cubic InBr (space group No. 225) by hybrid DFT (HSE06) => calculated smallest direct gap 1.77 eV, bandgap calculated with spin–orbit coupling (SOC) 1.74 eV; vs experiment: InBr (Cmcm): smallest direct gap = 2.33 eV (2 K, polarised reflection), band gap = 2.13 eV (single crystal, 2 K, wavelength-modulated absorption)
tetragonal YCa2NaO4 (space group No. 139) by DFT (r2SCAN) => net magnetic moment μ 0.00 Bohr magnetons per atom